Computed values

With r2SCAN, we obtain for substitutional manganese on the iron site in Nb2FeRh9 in P4/mmm, #123 (1/4 substitution) a density of states within about 0.4 eV of the Fermi energy of 0.709 states/eV per atom, a DOS spin polarization near EF of 9.40 %, a total spin magnetic moment of the cell of 15.23 μ_B and a highest spin magnetic moment among all atomic sites of 3.759 μ_B. Calculations on a (10-10) film of Zr6AlAs2 (about 13 Å thick (on the ordered crystal's own axes), with Ti for the outermost Zr) with r2SCAN yield a net magnetic moment μ of 0.21 μ_B/atom. With PBEsol, we obtain for a neutral selenium interstitial in Sr3SeTe2 in P-3m1, #164 (vs. pure elements, 24 atoms/cell) an energy of formation of 1.18 eV. With PBEsol, we obtain for substitutional phosphorus on the carbon site (site 1 of 3) in TiHfCN in P4mm, #99 (1/12 substitution) a density of states within about 0.4 eV of the Fermi energy of 0.308 states/eV per atom. Calculations on a neutral hydrogen interstitial defect in Ge9C in Cm, #8 (30-atom supercell) with LDA yield a density of states within about 0.4 eV of the Fermi energy of 0.122 states/eV per atom. With TASK, we obtain for the (110) surface of ZnMoO4 in P2/c (7.2 Å film) a calculated minimum direct energy gap of 3.438 eV. Experimentally, bulk ZnMoO4 (P2/c) has a band gap of 3.17 eV (powder, diffuse reflectance). With Stillinger-Weber (force field), we obtain for Cd2Zn3S2Se3 in R3m, #160 a K0 of 67 GPa. With r2SCAN, we obtain for the HfTi3As2P2(11-20) surface in P3m1, #156 (d_slab = 8.9 Å) a specific surface energy of 1.74 J/m². With HSE06, we obtain for HfZrWTiTe8 in C2 a calculated bandgap of 0.00 eV. With PBEsol+SOC, we obtain for the (110) surface of Ba2Cd in I4/mmm (8.9 Å film) a density of states within about 0.2 eV of the Fermi energy of 1.157 states/eV per atom. With HSE06+D3(BJ), we obtain for substitutional zinc on the silicon site in SiS2 (silicon disulfide) in P21/c, #14 (1/12 substitution) a calculated maximum gap around the Fermi energy of 3.075 eV, a calculated electronic gap between occupied and empty levels of 0.493 eV, a total spin magnetic moment of the cell of 2 μ_B and a highest spin magnetic moment among all atomic sites of 0.325 μ_B. Calculations on NiCu2Al in P4/mmm, #123 with PBEsol yield a ΔHf of -0.30 eV/atom. Calculations on the Pd3Sn(100) surface in I4/mmm, #139 (d_slab = 4.1 Å) with r2SCAN+SOC yield a work function Φ of 4.72 eV. With vdW-DF2, we obtain for substitutional oxygen on the sulfur site (site 2 of 3) in In6TeS3Se2 in P3m1, #156 (1/9 substitution) (remark: doubtful: it includes the strain energy of another functional's geometry) a substitutional energy of -0.84 eV. With PBEsol, we obtain for CaTl2Br4 in C2/m, #12 a directionally averaged hole effective mass (harmonic mean) of 1.025 m_0, a Hill-averaged shear modulus GH of 7.72 GPa, a Young's modulus E in the Hill approximation of 19.31 GPa, a Poisson's ratio νH in the Hill approximation of 0.251 and a longitudinal sound velocity vl (polycrystalline) of 2.057 km/s. Calculations on the Hf2VC3(10-10) surface in P-3m1, #164 (d_slab = 8.2 Å) with r2SCAN yield a density of states within about 0.2 eV of the Fermi energy of 0.439 states/eV per atom.